DFT results

compound & symmetry & system & theory & remark & result & observed \\
\hline
PdPt3 & #221 & - & DFT-LDA & without LO-TO splitting & highest optical phonon frequency at Γ 220 cm^-1 & - \\
half-Heusler MnPtSb & - & - & DFT-LDA & - & net spin moment 1.33 μB per atom & saturation moment per atom 1.32 μB (C1b) \\
TiSi3O8 & P3m1 & - & rigid-ion Morse (force field) & - & atomic volume 18.5 Å^3/atom & - \\
wurtzite gallium nitride & #186 & pressurized to 9 GPa & PET-OMat-S (machine-learned potential) & - & atomic volume 11.2 Å^3/atom & GaN (P63mc) at ambient pressure: volume 11.52 Å³/atom (diffraction) \\
Sc2In2AlN5 & #160 & +2.4% biaxial strain parallel to (0001) & DFT (PBE) & - & strain energy per atom 17.20 meV atom⁻¹; average in-plane stress (tensile positive) 9.474 GPa & - \\
bismuth sulfide & - & 2D sheet, isotropic in-plane strain of -1% & WC & - & directional harmonic mean hole mass ⟨1/mh*⟩⁻¹ 0.890 m₀ & - \\
CuPt-ordered InAs0.5Sb0.5 & #160 & - & optB88-vdW & - & atomic volume 33.5 Å^3/atom & - \\
TiNbCu2 & #25 & - & RPBE & - & atomic volume 15.4 Å^3/atom & - \\
Ti3Nb2VN6 & #38 & - & PET-OMat-S (machine-learned potential) & - & VRH shear modulus G 138.2 GPa; Young's modulus E in the Hill approximation 355.9 GPa; Poisson's ratio (Hill) 0.288; polycrystalline longitudinal sound velocity 8.457 km s⁻¹; isotropic aggregate VS 4.613 km s⁻¹; θD from elastic constants 713.4 K & - \\
TiTa8AlC6 & #187 & -3% axial strain along [11-20] at fixed cross-section & DFT (PBE) & - & longitudinal stress in uniaxial tension (+) or compression (−) -14.02 GPa & - \\
NiCu2Al & #10 & +1.2% biaxial strain parallel to (010) & DFT-LDA & - & density of states N(E) averaged over approximately EF ± 0.2 eV 0.430 states/eV per atom; Fermi-surface average of vF 5.479 10⁵ m/s; strain energy per atom 2.491 meV atom⁻¹; average in-plane stress (tensile positive) 2.894 GPa & - \\
HfCoNiSi2 & #22 & F222 ordering & DFT (PBEsol) & - & density ρ 8.941 g/cm³; average nearest-neighbor distance ⟨dNN⟩ 2.344 Å; unit-cell edge length a 5.206 Å; lattice parameter b 9.621 Å; lattice constant c 15.67 Å & - \\
scandium(III) selenide & #166 & - & PBE+D3(BJ) & - & density ρ 4.663 g/cm³; average nearest-neighbor distance ⟨dNN⟩ 2.641 Å; unit-cell edge length a 3.820 Å; lattice constant c 27.62 Å; ⟨d⟩ from the Sc site to its 6 NNs 2.709 Å & Sc2Se3 (Sc2S3 type, orthorhombic, Fddd): density 4.55 g/cm³ (298 K) \\
Sc3Mn2Si3 & Cmcm & - & DFT (PBE) & - & ΔHf -0.67 eV/atom & - \\
ordered MoSe0.25Te1.75 & #6 & -2.4% biaxial strain parallel to (001) & HSE06@PBE & - & calculated lowest direct bandgap 1.145 eV & - \\
NaYbTe2 & #166 & - & DFT (PBE) & - & electron band mass 0.45 m₀ & - \\